Simulation summary

Formula & Space group & System & Method & Result & expt. \\
\hline
HfTi₂SiO₈ & No. 47 & - & DFT (PBE) & harmonic mean of the directional hole effective masses 2.327 m₀ & - \\
NbN & No. 225 & - & r2SCAN meta-GGA & avg. Fermi velocity v_F 8.988 10⁵ m/s & - \\
RuCo₅ & No. 10 & - & DFT (PBE) & minimum distance from Co to its nearest neighbors 2.464 angstrom; longest Co–neighbour distance in the first coordination sphere 2.573 angstrom & - \\
ordered Sn₀.₅Ge₀.₅S₂ & No. 156 & - & PBE+D3(BJ) & harmonic mean of the directional hole effective masses 0.936 m₀ & - \\
cubic ZnSe & - & - & GW (G0W0 from LDA) & computed minimum direct band gap 2.010 eV & band gap = 2.8 eV (0 K) \\
SiC & R-3m & - & AM05 & atomic volume 11 A^3/atom & SiC (R3m): volume = 10.35 Å³/atom (diffraction) \\
Ga₂Al₂GeO₈ & No. 12 & -2.4% [001] uniaxial strain & DFT (PBE) & harmonic mean of the directional hole effective masses 3.663 m₀; strain energy 4.566 meV atom⁻¹; applied uniaxial stress (σ > 0 for tension) -5.403 GPa & - \\
monoclinic KO₃Cl & - & [100]–[010] shear strain: +1.5% & r2SCAN0 & computed minimum direct band gap 8.243 eV & unstrained KO3Cl (P21/m): band gap = 8.0 eV (reflection and photoemission yield spectra) \\